DFT results

alpha-mercurous molybdate (+2.4% uniaxial strain along [001], other dimensions held) was studied in r2SCAN+rVV10, where its calculated bandgap energy equals 1.84 eV.
Within DFT (PBEsol), orthorhombic YScInN3 in Cmmm, #65 is found to have a calculated bandgap energy of 0.59 eV.
Ga5P2As2Sb in Imm2 was studied in DFT (PBEsol), where its lowest optical-branch frequency at the BZ center (negative for an imaginary mode) equals 48.24 cm^-1.
rhombohedral Pt2In3Sn in R3m, #160 was studied in DFT (PBE), where its lattice constant a equals 4.594 Å, its c lattice constant equals 22.48 Å, its mass per unit volume equals 10.34 g cm⁻³ and its average nearest-neighbour interatomic distance equals 2.802 Å.
Within DFT (PBE), tetragonal Mn3S2Se in I-4m2, #119 (remark: not the ground state) is found to have a calculated bandgap energy of 0.00 eV.
Within MACE-MPA-0 (machine-learned potential), orthorhombic Mo2WN3 in Cmc21, #36 (remark: without LO-TO splitting) is found to have a maximum zone-center phonon frequency (no LO-TO splitting) of 632 cm^-1.
trigonal In5AlP2Sb4 in P3m1, #156 (on the lattice of In5AlAs2Sb4) was studied in DFT (PBE), where its average nearest-neighbour interatomic distance equals 2.714 Å and its average distance from the P site to its 4 nearest neighbors equals 2.655 Å.
trigonal Al3P2As in P3m1, #156 (+2.4% biaxial strain in the (0001) plane, other dimensions held) was studied in revPBE+D3(BJ), where its hole effective mass (harmonic mean over directions) equals 0.314 m_e, its E(ε) − E(0) equals 15.17 meV atom⁻¹ and its average in-plane normal stress (+ tensile, − compressive) equals 4.689 GPa.
Within DFT (r2SCAN), hexagonal HfCo6Si2Ge4 in P-6m2, #187 is found to have an electronic density of states near the Fermi level (within about 0.4 eV) of 0.517 states/eV per atom.
Within GFN1-xTB (tight binding), monoclinic ordered In0.75Al0.25N in Cm, #8 (+1.5% biaxial strain in the (001) plane) is found to have an average volume per atom of 16.3 Å³ per atom.
Within DFT (PBEsol), orthorhombic Co3NiSi8 in Cmmm, #65 is found to have an electronic density of states near the Fermi level (within about 0.4 eV) of 0.270 states/eV per atom.
Within DFT (PBE), monoclinic CuCo2AlO4 in C2/m, #12 (-1% biaxial strain in the (001) plane) is found to have an electronic density of states near the Fermi level (within about 0.2 eV) of 0.340 states/eV per atom, an E(ε) − E(0) of 2.371 meV atom⁻¹ and an average in-plane normal stress (+ tensile, − compressive) of -3.537 GPa.
Within DFT (PBE), rhombohedral Al2CS in R3m, #160 is found to have an enthalpy of formation of -0.47 eV per atom.
TaW in Cmmm (-1.2% biaxial strain in the (100) plane) was studied in DFT (PBEsol), where its average volume per atom equals 16.3 Å³ per atom.
Within PBE+rVV10L, rhombohedral HfCrCSi in R3m, #160 (at 6 GPa) is found to have an average volume per atom of 12.7 Å³ per atom.
cubic LAO (-1.6% uniaxial strain along [111]) was studied in DFT (PBE), where its average volume per atom equals 11.0 Å³ per atom. Measurements on unstrained LaAlO3 (Pm-3m) find a volume of 11.08 Å³/atom (diffraction).
Within PET-OMat-S (machine-learned potential), antiperovskite Ti3InC in Pm-3m, #221 is found to have an enthalpy of formation of -0.57 eV per atom.
Ta3AlC2 MAX phase (-2.25% biaxial strain in the (0001) plane, other dimensions held) was studied in DFT (PBE), where its electronic density of states near the Fermi level (within about 0.4 eV) equals 0.155 states/eV per atom, its E(ε) − E(0) equals 25.75 meV atom⁻¹ and its average in-plane normal stress (+ tensile, − compressive) equals -14.40 GPa.
Within DFT (PBEsol), tetragonal Sr2TiRuO6 in I4/m, #87 (remark: doubtful: it includes the strain energy of another functional's geometry) is found to have an enthalpy of formation of -2.61 eV per atom.
BiSmCuO4 in I4mm (+2.4% uniaxial strain along [100]) was studied in PET-OMat-S (machine-learned potential), where its E(ε) − E(0) equals 3.320 meV atom⁻¹ and its uniaxial stress (tension positive) equals 3.180 GPa.
monoclinic ordered Sc0.8Al0.2N in C2/m, #12 (+2% biaxial strain in the (010) plane) was studied in PET-OMat-S (machine-learned potential), where its average volume per atom equals 11.3 Å³ per atom.
orthorhombic ordered Mo0.75W0.25Se2 in Pmm2, #25 was studied in PBE+D3(BJ), where its hole effective mass (harmonic mean over directions) equals 0.904 m_e.
orthorhombic TlSbSTe in Pmm2, #25 was studied in DFT (LDA), where its average volume per atom equals 26.9 Å³ per atom.
monoclinic Cu2ScAlO4 in C2/m, #12 was studied in SevenNet-0+D3(BJ) (machine-learned potential), where its enthalpy of formation equals -2.24 eV per atom.